Calculated properties

* beta-FeB [Pnma], spins ferromagnetic: AM05 density of states within about 0.2 eV of the Fermi energy 0.810 states/eV per atom, spin polarization near the Fermi level -78.36 %, largest local magnetic moment (spin contribution) 1.144 μ_B; vs observed: FeB (Pnma): ordered moment = 1.1 μB (for Fe, 4 K, magnetisation)
* orthorhombic sodium antimonide [Pmm2, orthorhombic], at 4 GPa: LDA (remark: doubtful) density of states within about 0.2 eV of the Fermi energy 0.189 states/eV per atom, mean carrier speed at the Fermi energy 7.721 10⁵ m/s
* PdNiSi2 [Pmn21]: PBEsol density of states within about 0.2 eV of the Fermi energy 0.291 states/eV per atom
* trigonal Co₂Ir [P3̄m1, trigonal], +2.4% axial strain along [0001] at fixed cross-section: PBEsol (remark: not the ground state) density of states within about 0.2 eV of the Fermi energy 1.317 states/eV per atom, mean carrier speed at the Fermi energy 3.072 10⁵ m/s, spin polarization near the Fermi level -22.62 %, largest local magnetic moment (spin contribution) 1.690 μ_B, strain energy per atom 9.211 meV atom⁻¹, σ_uniaxial (tensile > 0) 10.14 GPa
* Nb2RuCu [P4mm]: PBEsol density of states within about 0.2 eV of the Fermi energy 0.671 states/eV per atom, mean carrier speed at the Fermi energy 3.457 10⁵ m/s, directionally averaged bare plasma frequency 4.355 eV, bare in-plane plasma frequency ωp,ab 4.481 eV, intraband plasma energy for polarisation parallel to the c axis 4.091 eV, directionally averaged resistivity–mean free path product 12.38 10⁻¹⁶ Ω m²
* trigonal Mo₂RuSi₆ [P3̄m1, trigonal]: rSCAN density of states within about 0.2 eV of the Fermi energy 0.511 states/eV per atom
* tetragonal NiTiSi₂ [P4/mmm, tetragonal], under biaxial strain of -1.5% in the (001) plane: LDA density of states within about 0.2 eV of the Fermi energy 0.494 states/eV per atom, strain energy per atom 5.157 meV atom⁻¹, average in-plane normal stress (+ tensile, − compressive) -4.878 GPa
* MoGe [P213], on the lattice of RuGe: PBE density of states within about 0.2 eV of the Fermi energy 0.701 states/eV per atom
* rhombohedral ordered Ta₀.₄Nb₀.₆N [R3̄m, rhombohedral]: r²SCAN density of states within about 0.2 eV of the Fermi energy 0.396 states/eV per atom
* HfMoCN [P3m1]: PBE density of states within about 0.2 eV of the Fermi energy 0.378 states/eV per atom, mean carrier speed at the Fermi energy 3.448 10⁵ m/s
* Cr3Si-type trimolybdenum silicide, under biaxial strain of -3% in the (110) plane: PBEsol (remark: doubtful) density of states within about 0.2 eV of the Fermi energy 0.397 states/eV per atom
* Nb2S3Se, sheet, +4.8% biaxial strain in its plane: PBEsol density of states within about 0.2 eV of the Fermi energy 0.876 states/eV per atom, strain energy per atom 57.83 meV atom⁻¹, mean in-plane 2D stress (positive = tensile) 5.718 N/m